Simulation summary

## NbNiSi in Pnma, (001) surface, 14.0 Å film
SG4 results
density of states within about 0.2 eV of the Fermi level: 0.807 states/eV per atom

## Lu5ScIrO12 in P1
DFT (r2SCAN) results
shear modulus (Hill average): 75.24 GPa
Young's modulus (Hill average): 196.0 GPa
largest spin moment on one atom: 1.361 μB
energy of mixing from Sc6IrO12 and Lu6IrO12 in the R-3 structure: 2.195 meV/atom
Poisson's ratio (Hill average): 0.302
longitudinal speed of sound in a polycrystal: 5.400 km/s

## TiMo5Al2 in P-4m2, neutral Ti(Al), 32-atom supercell, elemental reference states
hybrid DFT (HSE06) results
remark: doubtful: it includes the strain energy of another functional's geometry
formation energy: 0.73 eV

## Sc4Ir2Rh(0001) in R-3m, slab thickness = 21.9 Å
DFT-PBEsol results
work function: 2.87 eV

## Mn2CoZn, (110) film, about 8 Å thick
HSE12s results
remark: doubtful
work function: 4.18 eV

## high-temperature BaGeO3(1 0 0), slab thickness = 6.8 Å
DFT-PBEsol results
calculated smallest direct gap: 3.568 eV

## RhCu3Al6(11-20) in P3m1, slab thickness = 6.2 Å
r2SCAN+D3(BJ) results
work function: 4.66 eV

## Ba2Mg6Ge3 in P31m, Sn(Ge), on 1 of 9 sublattice sites
hybrid DFT (HSE06) results
density of states within about 0.4 eV of the Fermi level: 0.316 states/eV per atom

## NaCl-type NpP
hybrid DFT (HSE06) results
largest spin moment on one atom: 3.231 μB
experiment: ordered moment = 2.2 μB (for Np)

## Nb5Ga3, (101) film, t ≈ 11 Å, outermost Nb atoms replaced with Hf
DFT-PBEsol results
work function: 3.85 eV

## Ti6HfCN6 in R3m
PBEsol+U results
density of states within about 0.4 eV of the Fermi level: 0.378 states/eV per atom

## tetragonal zircon BiVO4 in I41/amd, S substituting for O, 1 in 24
r2SCAN+D3(BJ)-ATM results
substitution energy: 3.13 eV

## Sc4P3Te in P63/mmc
DFT (r2SCAN) results
density of states within about 0.4 eV of the Fermi level: 0.264 states/eV per atom

## Mg2TiIn3S8 in R-3m, neutral Vac(S) (next to 3 In and 1 Mg), 28-atom simulation cell
DFT (LDA) results
net spin moment of the cell: 1.993 μB
largest spin moment on one atom: 0.925 μB

## anti-CdCl2-type Cs2O(11-20), slab thickness = 6.2 Å
PBE0@PBE results
ionization energy: 3.79 eV

## Ta3Ni2 in I4/mmm, neutral Vac(Ta) (13-fold site), 25-atom simulation cell
DFT (r2SCAN) results
density of states within about 0.4 eV of the Fermi level: 0.827 states/eV per atom